PBEsol gives NbW$_{5}$Mo$_{2}$ (I4/mmm) a density of states within about 0.4 eV of the Fermi level of 0.465 states/eV per atom.

PBEsol predicts that KPdAu$_{3}$C$_{6}$N$_{6}$ (P312) (remark: doubtful: a missing or small moment may come from starting with too little spin, or none) has a density of states within about 0.4 eV of the Fermi level of 0.329 states/eV per atom.

HSEsol predicts that Zr4S5Se2Te (P3m1) (at 8 GPa) (remark: doubtful: the average over energy may be far from the value at the Fermi level itself, and can even change the other way) has a density of states within about 0.4 eV of the Fermi level of 0.240 states/eV per atom.

PBEsol+SOC gives MnAl$_{3}$ (P4$_{2}$/mnm) (under biaxial strain of +0.8% in the (001) plane) a density of states within about 0.4 eV of the Fermi level of 0.388 states/eV per atom, a largest spin moment on one atom of 0.970 μB and a largest orbital moment on one atom, in size of 0.014 μB.

LDA predicts that CoPd$_{2}$ (Cmcm) (AFM ↑↓↑↓) has a density of states within about 0.4 eV of the Fermi level of 1.808 states/eV per atom, a largest spin moment on one atom of 1.607 μB and an energy relative to the parallel start of 242.5 meV per Co atom.

r2SCAN gives MgPt$_{2}$Si$_{2}$ (Cmcm) a density of states within about 0.4 eV of the Fermi level of 0.239 states/eV per atom.

r2SCAN predicts that VPb$_{2}$ (Fddd) has a density of states within about 0.4 eV of the Fermi level of 0.733 states/eV per atom.

r2SCAN+D3(BJ) predicts that As$_{8}$Te$_{3}$ (R$\bar{3}$m) (external pressure of 2 GPa) (remark: doubtful: the k-mesh, or the interpolation on it, may be too coarse) has a density of states within about 0.4 eV of the Fermi level of 0.210 states/eV per atom.

SCAN+rVV10 predicts that ScB2N3 (P-6m2) has a density of states within about 0.4 eV of the Fermi level of 0.388 states/eV per atom.

r2SCAN+rVV10 gives W$_{2}$Re$_{2}$S$_{5}$Te$_{3}$ (P3m1) a density of states within about 0.4 eV of the Fermi level of 0.347 states/eV per atom.

WC predicts that AuSbAs (P213) has a density of states within about 0.4 eV of the Fermi level of 0.403 states/eV per atom.

r2SCAN gives Pd$_{2}$AsTe$_{3}$ (P$\bar{3}$m1) a density of states within about 0.4 eV of the Fermi level of 0.410 states/eV per atom.

r2SCAN-L predicts that ScTaZn$_{4}$ (P6$_{3}$mc) has a density of states within about 0.4 eV of the Fermi level of 0.974 states/eV per atom.

PBEsol predicts that Au$_{6}$InGe (Fmmm) has a density of states within about 0.4 eV of the Fermi level of 0.306 states/eV per atom.

PBEsol gives CoNiAu$_{2}$Sn$_{8}$ (Pmmm) a density of states within about 0.4 eV of the Fermi level of 0.481 states/eV per atom and an energy relative to the I4/mmm order of -0.915 meV/atom.

GFN1-xTB (tight binding) predicts that TaW$_{3}$S$_{4}$Se$_{4}$ (Imm2) (under biaxial strain of -2.4% in the (010) plane) has a density of states within about 0.4 eV of the Fermi level of 0.456 states/eV per atom.

PBEsol gives Cu$_{2}$HgPbS$_{3}$Se (P1) (P1 site ordering, fraction of unlike pairs = 67%) a density of states within about 0.4 eV of the Fermi level of 0.422 states/eV per atom and an energy relative to the Cm order of -8.617 meV/atom.

OFR2 gives Hf$_{4}$WSe$_{6}$Te$_{4}$ (P3m1) a density of states within about 0.4 eV of the Fermi level of 0.306 states/eV per atom.

PBEsol predicts that Zr$_{2}$IrCo (R$\bar{3}$m) (using the Ti$_{2}$IrCo cell parameters) has a density of states within about 0.4 eV of the Fermi level of 0.772 states/eV per atom, a shear modulus (Hill average) of 37.82 GPa, a Young's modulus (Hill average) of 109.7 GPa, an elastic constant C11 of 460.6 GPa, an elastic constant C12 of 328.2 GPa and an elastic constant C13 of 298.5 GPa.

BEEF-vdW gives Ta$_{8}$Ru$_{3}$Zn (P4/mmm) (using the Zr$_{8}$Ru$_{3}$Zn cell parameters) a density of states within about 0.4 eV of the Fermi level of 1.029 states/eV per atom.

rMS-RPBEl predicts that La$_{4}$NbZrO$_{10}$ (Amm2) has a density of states within about 0.4 eV of the Fermi level of 0.369 states/eV per atom.

r2SCAN predicts that ReSnTeS2Se (Cm) (+3% biaxial strain in the (010) plane) has a density of states within about 0.4 eV of the Fermi level of 0.373 states/eV per atom, an energy relative to the unstrained cell of 8.995 meV/atom and a mean in-plane stress, positive in tension of 1.754 GPa.

optB88-vdW gives CoGe2 (Cmce) (+2% uniaxial strain along [100]) a density of states within about 0.4 eV of the Fermi level of 0.466 states/eV per atom.

N12 predicts that Y2FeCoGe4 (C2) (Amm2 order) has a density of states within about 0.4 eV of the Fermi level of 0.762 states/eV per atom.

r2SCAN predicts that InSb (Pmna) has a density of states within about 0.4 eV of the Fermi level of 0.497 states/eV per atom.

HSE06+D3(BJ) gives TaPt4S7Se3 (P3m1) a density of states within about 0.4 eV of the Fermi level of 0.116 states/eV per atom.

PBEsol predicts that Co$_{4}$IrPtNi$_{2}$Al$_{8}$ (Fmm2) (using the Ru$_{4}$IrPtNi$_{2}$Al$_{8}$ cell parameters) has a density of states within about 0.4 eV of the Fermi level of 0.524 states/eV per atom, a spin polarisation near the Fermi level of 3.27 % and a largest spin moment on one atom of 0.592 μB.

r2SCAN predicts that PtNi$_{8}$CuSn$_{2}$ (P3m1) has a density of states within about 0.4 eV of the Fermi level of 1.075 states/eV per atom.

LDA predicts that FeNi$_{3}$ (I4/mmm) (remark: not the ground state; doubtful) has a density of states within about 0.4 eV of the Fermi level of 1.422 states/eV per atom, a largest spin moment on one atom of 2.553 μB, a magnetocrystalline anisotropy (positive for an easy axis) of 0.036 meV/atom, a magnetocrystalline anisotropy per volume (positive for an easy axis) of 0.566 MJ/m³ and an orbital moment of the most magnetic element of 0.063 μB. In experiments on FeNi3 (Pm-3m), the ordered moment is 2.97 μB (for Fe, neutron diffraction) and the magnetic anisotropy constant is -0.0025 MJ/m³ (K1, slowly cooled, atomically ordered).

PBEsol gives LuSc$_{3}$Ru$_{6}$Ni$_{2}$ (R3m) a density of states within about 0.4 eV of the Fermi level of 0.848 states/eV per atom.

SOGGA gives AlC$_{4}$O$_{2}$F$_{2}$ (P$\bar{1}$) a density of states within about 0.4 eV of the Fermi level of 0.143 states/eV per atom.

r2SCAN predicts that NiSbO$_{2}$ (C222$_{1}$) (spin polarization neglected) has a density of states within about 0.4 eV of the Fermi level of 0.622 states/eV per atom and an energy relative to the ferromagnetic start of 564.2 meV per Ni atom.